Calculated properties

Ca3Bi2 (space group R-3) by mBEEF (remark: doubtful: it includes the strain energy of another functional's geometry) → formation energy per atom -0.91 eV atom⁻¹ [expt.: Ca3Bi2 (phase not stated): formation enthalpy = -528 kJ/mol]
ordered In0.5Al0.5N (space group P3m1), at a pressure of 4 GPa by PET-OMAD-S (machine-learned potential) → average κ_L at 300 K 84.81 W m-1 K-1, lattice thermal conductivity κ_⊥ (normal to c) at 300 K 96.00 W m-1 K-1, κ_L along the c axis at 300 K 62.41 W m-1 K-1, orientation-averaged phonon thermal conductivity at 300 K for isotopically pure material 85.77 W m-1 K-1
SrPdPt2O6 (space group Cmmm), (100) in-plane biaxial strain of +3% by PBEsol → lowest optical phonon frequency at Γ (imaginary shown as negative) 104.8 cm⁻¹
La3FeSn (space group P4mm) by N12 (remark: without LO-TO splitting) → highest phonon wavenumber at q = 0 (without LO–TO splitting) 138 cm⁻¹
CaYPd4Mg2 (space group P-6m2) by HSE06 (remark: doubtful: it includes the strain energy of another functional's geometry) → formation energy per atom -0.86 eV atom⁻¹
SrCaMn4P4 (space group Cmmm) by PBEsol+SOC → net magnetic moment μ 0.48 μB per atom
BaGeSi (space group P-6m2) by PET-OMat-S (machine-learned potential) → formation energy per atom -0.38 eV atom⁻¹
Sr2AuBiO6 (space group C2/m), (010) in-plane biaxial strain of +0.8% by optB86b-vdW → calculated smallest valence-to-conduction band gap at the same k-point 1.582 eV
Y2C3N6 (space group C2/m), +2.4% (001) biaxial strain, out-of-plane dimension fixed by PBEsol → calculated smallest valence-to-conduction band gap at the same k-point 2.580 eV
Y3CuSnS7 (space group P63), +1% biaxial strain in the (0001) plane by PET-MAD-S 1.6+D3(BJ) (machine-learned potential) → strain-induced change in total energy 1.293 meV/atom, ⟨σ_∥⟩ (tension positive) 0.964 GPa
ZnTiO3 (space group Cmc21), under uniaxial strain of -1.5% in the [010] direction by PBEsol → strain-induced change in total energy 1.173 meV/atom, uniaxial tensile stress (negative in compression) -2.404 GPa
Fe3SnAl2 (space group P4/mmm), with the lattice vectors of Fe3GaAl2 by HSE03 (remark: doubtful: the cell isn't fully relaxed) → calculated VBM–CBM gap 0.00 eV
CdGa2SnAs4 (space group I-42m) by LDA → lowest optical phonon frequency at Γ (imaginary shown as negative) 58.24 cm⁻¹
CsRbPb2I6 (space group Pmn21) by AM05 → electron band mass 0.50 m_e
CdBe4S2Se3 (space group R3m) by r2SCAN → formation energy per atom -0.92 eV atom⁻¹
RbYRuH6 (space group F-43m), with the lattice vectors of KYRuH6 by PBE0 → calculated VBM–CBM gap 4.28 eV
ScAlWO6 (space group P-31c) by vdW-DF3-opt1 → atomic volume 10.4 Å³ per atom
Ca3Al3Si2NbO14 (space group P321) by r2SCAN → atomic volume 11.9 Å³ per atom
3R-NbS2 (space group R3m), -1% biaxial strain in the (0001) plane by r2SCAN+D3(BJ) (remark: without LO-TO splitting) → highest phonon wavenumber at q = 0 (without LO–TO splitting) 395 cm⁻¹ [expt.: unstrained NbS2 (3-layer polytype, R3m): highest zone-centre phonon = 450 cm⁻¹ (Raman spectroscopy)]
In3Ga3As4Sb2 (space group P3m1) by TASK → calculated VBM–CBM gap 0.00 eV
Fr2CuAgO4 (space group Amm2), ε = +3% along [100], all other strain components zero by r2SCAN (remark: without LO-TO splitting) → highest phonon wavenumber at q = 0 (without LO–TO splitting) 614 cm⁻¹
In3AlNP3 (space group Cm) by r2SCAN (remark: without LO-TO splitting) → highest phonon wavenumber at q = 0 (without LO–TO splitting) 490 cm⁻¹
ScYPt2 (space group P4/mmm) by r2SCAN+SOC → density of states within about 0.2 eV of the Fermi energy 0.557 states/eV per atom, Fermi-surface average of v_F 6.558 10⁵ m/s
BaSrPtO3 (space group C2/m) by MACE-MPA-0 (machine-learned potential) → atomic volume 16.9 Å³ per atom